Computed values

Formula & Space group & Method & Remark & Result & experiment \\
\hline
CuHg2GaTe4 & I-42m & r²SCAN & - & average volume per atom 31.2 Å^3/atom & - \\
C11H17NO3 & P1 & HSE06+D3 & doubtful & conduction-band effective mass 4.11 mₑ & - \\
C14H14Cl2N2OHg & P-1 & rVV10 & - & average volume per atom 10.9 Å^3/atom & volume 11.55 Å³/atom (293 K, diffraction) \\
Pb3ZnSe4 & R-3m & r²SCAN & - & average volume per atom 26.6 Å^3/atom & - \\